| compound | space group | system | functional | remark | result | experimental value |
|---|---|---|---|---|---|---|
| orthorhombic SnHfO4 | #30 | - | DD-RSH-CAM | - | computed VBM–CBM gap 6.13 eV | - |
| tetragonal MgCaS2 | #123 | - | PET-OMat-S (machine-learned potential) | - | ΔEf -1.72 eV per atom | - |
| Sn2Ge3S2Se3 | R3m | at 2 GPa | r2SCAN+rVV10 | - | mean atomic volume 22.5 A^3/atom | - |
| cubic HgMg3S4 | #215 | under uniaxial strain of -2.25% in the [001] direction, other dimensions fixed | PBEsol | - | computed VBM–CBM gap 1.92 eV | - |
| monoclinic AgCNS | #15 | - | HSE06 | - | computed VBM–CBM gap 3.52 eV | AgCNS (C2/c): band gap 3.4 eV (powder, nanostructure, diffuse reflectance) |
| orthorhombic AlCu2Mg2 | #71 | - | HSE06 | doubtful: it includes the strain energy of another functional's geometry | ΔEf -0.15 eV per atom | - |
| Ti6Al2C | P-62m | - | r²SCAN | - | DOS near EF (about ±0.2 eV) 0.584 states/eV per atom | - |
| LaTlO3 | P63/mmc | - | r2SCANh | - | mean atomic volume 16.4 A^3/atom | - |